Calculated properties

compound	space group	case	method	atomic volume [Å3/atom]	observed
Nb5C2N3	R-3m	+1.2% biaxial strain in the (0001) plane	SevenNet-l3i5 (machine-learned potential)	11	-
cubic perovskite strontium tin oxide	-	-	DFT-PBEsol	13	SrSnO3 (Pnma): volume 13.13 Å³/atom (diffraction)
HfZrNbTe6 (hafnium zirconium niobium telluride)	P3m1	-	PBE+D3(BJ)	27	-
inverse perovskite Ba3PbO	-	-	revTPSS	33	volume 32.54 Å³/atom (diffraction)